We ran r2SCAN+rVV10 on SrZn2Sb2 [Pnma] and found that its cell volume per atom is 26.0 Å³ per atom. When SrZn2Sb2 (P-3m1) is measured, the volume is 27.06 Å³/atom (diffraction).
We ran r2SCAN+U on SrCu7F12 [Immm, no. 71] and found that its cell volume per atom is 12.0 Å³ per atom.
When RbLiCdS2 [C2/m, no. 12] is calculated with r2SCAN+rVV10, the cell volume per atom is 25.5 Å³ per atom.
When Sr2CuN [Cmcm, no. 63] is calculated with DFT-r2SCAN, the cell volume per atom is 23.1 Å³ per atom.